Computed values

- TaTiW2 in Pmmm: PET-MAD-S 1.6 (machine-learned potential) isotropic shear modulus μ (Hill approximation) 56.83 GPa, Young's modulus (Voigt–Reuss–Hill average) 154.7 GPa, ν_H 0.361, longitudinal wave speed c_L in a polycrystal 4.172 km/s, polycrystalline shear wave velocity 1.944 km/s, Debye temperature from elastic constants 256.2 K
- Cd2Zn3S4Se in R3m, -3.6% biaxial (0001) strain at constant perpendicular cell length: DFT-PBEsol electron effective mass 0.13 m0
- wurtzite HgS, at the lattice parameters of CdS: DFT-PBE average nearest-neighbour interatomic distance 2.559 Å, mean distance between the mercury site and the 4 closest atoms 2.562 Å
- WN in P63mc, -3.6% biaxial strain in the (0001) plane: SCAN V/N 11.0 A^3/atom; vs experiment: unstrained WN (P-6m2): volume 10.23 Å³/atom (diffraction)
- WO3 in Pm-3m, uniaxially strained by +1.6% along [001], zero transverse strain: WC (remark: without LO-TO splitting) highest Γ-point phonon frequency 594 cm-1
- In2Fe2CSe in P4mm, +1.6% biaxial (001) strain at constant perpendicular cell length: PET-OMat-S (machine-learned potential) energy relative to the unstrained structure 5.273 meV atom⁻¹, mean in-plane stress σ_∥ (positive = tensile) 2.657 GPa
- In3GaBi4 in Pmm2, (100) in-plane biaxial strain of -1.2%: DFT-PBEsol theoretical band gap E_g 0.00 eV
- cubic RbZnF3, strained +2.25% in shear between [110] and [001]: GW (G0W0@PBE) theoretical band gap E_g 7.06 eV